Task: estimate the HSE06@PBE result for Ba₃HfSn₂O₉ (P4/mmm, tetragonal) (+1% uniaxial strain along [110]).
Answer: theoretical band gap 3.21 eV

Task: estimate the GW (G0W0 from PBE) result for Ge2SSe (Pmn21).
Answer: theoretical band gap 1.10 eV
Experimentally, Ge2SSe (alloy, Pnma) has a band gap of 1.28 eV (optical absorption).

Task: estimate the DFT-HSE06 result for tetradymite-type Sb2SeTe2 (R-3m) (+2% biaxial strain in the (0001) plane, other dimensions held) (remark: doubtful: the step to a band edge, which was taken from another method's bands, may not hold here).
Answer: theoretical band gap 0.00 eV
When unstrained Sb2SeTe2 (R-3m) is measured, the band gap is 0.34 eV (296 K, optical transmission).

Q: What does DFT (LDA) give for WIr3O8 (Cmmm)?
A: The theoretical band gap is 0.00 eV.

Task: estimate the DFT-PBEsol result for La2Zr2O7 (Fd-3m) (-0.5% uniaxial strain along [111]).
Answer: theoretical band gap 3.85 eV

Q: What does HSE06@PBE give for Ga4N3P (Imm2)?
A: The theoretical band gap is 1.05 eV.

Q: What does DFT (LDA) give for BaSnHf₂O₆ (Pmm2, orthorhombic)?
A: The theoretical band gap is 3.19 eV.

Task: estimate the DFT-PBE result for Sr₂NiTeO₆ (P4/mcc, tetragonal) (remark: not the ground state).
Answer: theoretical band gap 0.00 eV
Measurements on Sr2NiTeO6 (C2/m) find a band gap of 3.97 eV (powder, diffuse reflectance).

Task: estimate the WC result for Hf₄CdSnC₂ (P6̄m2, hexagonal).
Answer: theoretical band gap 0.00 eV

Q: What does DFT-r2SCAN give for ordered Sn₀.₅Ge₂.₅N₄ (R3̄m, rhombohedral) (at 8 GPa)?
A: The theoretical band gap is 2.36 eV.

Task: estimate the DFT-PBEsol result for TaRhIrCo (Pmmm, orthorhombic).
Answer: theoretical band gap 0.00 eV

Task: estimate the PBE0 result for KNbO₃ (Amm2, orthorhombic) (-2.25% biaxial strain in the (100) plane).
Answer: theoretical band gap 3.74 eV